DFT results

According to HSE03, a 2D sheet of HfZrS₂Se₂ (C2/m, #12) (number of layers: 3) has an ionisation energy of 6.36 eV.
At the GGA-PBEsol level, tetragonal double perovskite Sr₂ZnWO₆ (100) (11.1 Å thin film) shows an ionisation energy of 5.71 eV.
At the DFT-LDA level, neutral antisite S on the W sublattice in a sheet of WMoS₄ (24-atom supercell) shows an ionisation energy of 5.77 eV.
At the HSE level, a 2D sheet of Pt₃TeS₂Se₃ (remark: doubtful) shows an ionisation energy of 5.89 eV.
At the DFT-LDA level, Cd₂HgSeTe₂ (010) (Cm, #8) (4.5 Å thin film) shows an ionisation energy of 5.55 eV.
At the GGA-PBEsol level, a sheet of Pt3NiO8 (R-3m) (1 layer) shows an ionisation energy of 7.21 eV.
At the optB86b-vdW level, In₂SeS (100) (Pmn2₁, #31) (10.1 Å thin film) shows an ionisation energy of 5.57 eV.
At the GGA-PBEsol level, LaRu₂AlO₆ (110) (Pmn2₁, #31) (8.9 Å thin film) shows an ionisation energy of 3.95 eV.
At the GGA-PBEsol level, MgCd₄S₃Te₂ (100) (I4̄m2, #119) (8.6 Å thin film) shows an ionisation energy of 5.48 eV.
According to r²SCAN, RbCo₃O₆ (010) (C2/m, #12) (4.2 Å thin film) has an ionisation energy of 5.68 eV.
According to HSE06+D3(BJ), a sheet of Pt3Sn2SeS9 (Cm) (1 layer) (remark: doubtful) has an ionisation energy of 6.39 eV.
At the BLYP level, a 2D sheet of Sb₂STe₂ (remark: doubtful) shows an ionisation energy of 5.19 eV.
According to mBEEF, post-perovskite CaSnO₃ (110) (9.0 Å thin film) has an ionisation energy of 6.10 eV. In experiments on CaSnO3 (Pnma), the ionisation energy is 8.207 eV (film, 17 nm, in situ UPS).
According to BEEF-vdW, B₂NP (100) (P4̄m2, #115) (7.2 Å thin film) has an ionisation energy of 5.21 eV.
At the GGA-PBEsol level, MgAgCl₃ (110) (P2₁/m, #11) (13.1 Å thin film) shows an ionisation energy of 6.71 eV.
According to GGA-PBEsol, NaZnAsO₄ (100) (I4̄, #82) (7.7 Å thin film) has an ionisation energy of 7.10 eV.
At the N12-SX level, Ga₂AlP₂Sb (010) (Cm, #8) (8.0 Å thin film) shows an ionisation energy of 5.48 eV.
At the HSE level, the (010) surface of YMoN3 (Ama2) (14.4 Å film) shows an ionisation energy of 5.32 eV.
According to MVS, a 2D sheet of Hf₂TiSnS₈ (C2/m, #12) (number of layers: 1) has an ionisation energy of 7.00 eV.
At the HISS level, Rb₂ZrBr₆ (111) (Fm3̄m, #225) (6.1 Å thin film) shows an ionisation energy of 7.67 eV.
According to PBE0@PBE, Al₃PAs₂ (010) (Imm2, #44) (11.9 Å thin film) has an ionisation energy of 6.19 eV.
At the r²SCAN level, InGa₂P₃ (100) (C2/m, #12) (6.0 Å thin film) shows an ionisation energy of 4.83 eV.
At the SCAN+rVV10 level, a 2D sheet of TeSe₂ (C2, #5) (number of layers: 5) shows an ionisation energy of 5.19 eV.
According to r2SCAN+D3(BJ)-ATM, SrSeO₃ (100) (Pnma, #62) (6.2 Å thin film) has an ionisation energy of 5.83 eV.
According to optPBE-vdW, InAl₃AsSb₃ (010) (Cm, #8) (4.3 Å thin film) has an ionisation energy of 5.33 eV.
According to HSE, In₂AlNP₂ (010) (Imm2, #44) (5.9 Å thin film) has an ionisation energy of 4.69 eV.
According to HSEsol, Ga₂AlP₃ (010) (Cc, #9) (17.3 Å thin film) has an ionisation energy of 5.90 eV.
At the GGA-PBEsol level, the (010) surface of CuGaSTe (Cc) (8.0 Å film) shows an ionisation energy of 5.15 eV.
According to WC, KLiO (001) (Cmce, #64) (9.6 Å thin film) has an ionisation energy of 3.76 eV.
According to HSE, CaGeO₃ (001) (C2/c, #15) (8.0 Å thin film) has an ionisation energy of 6.72 eV.
According to SCAN+rVV10, Ga₃NP₂ (100) (I4̄m2, #119) (7.3 Å thin film) has an ionisation energy of 5.24 eV.
At the vdW-DF2 level, ZnO (110) (I4/m, #87) (17.4 Å thin film) shows an ionisation energy of 6.25 eV. Experimentally, ZnO (P63mc) has an ionisation energy of 7.4 eV.